Crystal & Space group & System & Method & Mean atomic volume [Å³ per atom] & experiment \\
\hline
BaSr$_2$FeO$_5$ & Immm, orthorhombic & AFM, alternating (001) planes & DFT (PBEsol) & 14.2 & - \\
Li$_3$AsSSe$_3$ & Cm, monoclinic & - & MACE-MPA-0 (machine-learned potential) & 23.9 & - \\
YbNi2Ge2 & I4/mmm & +3% uniaxial strain along [001] & r2SCAN meta-GGA & 16.0 & - \\
Mg4Pt3Hg & P4/mmm & - & r2SCAN meta-GGA & 16.5 & - \\
Ba3SrNb2O9 & P-3m1 & - & r2SCAN meta-GGA & 15.7 & Ba3SrNb2O9 (P63/mmc): volume = 16.33 Å³/atom (diffraction) \\
Cu$_4$ZrSnSe$_6$ & Cm, monoclinic & - & DFT (PBEsol) & 22.7 & - \\
HgZnSSe & R3m & +1.5% biaxial strain in the (0001) plane & Stillinger-Weber (force field) & 24.2 & - \\
GeSi$_5$C$_2$ & Pm, monoclinic & - & DFT (PBEsol) & 14.7 & - \\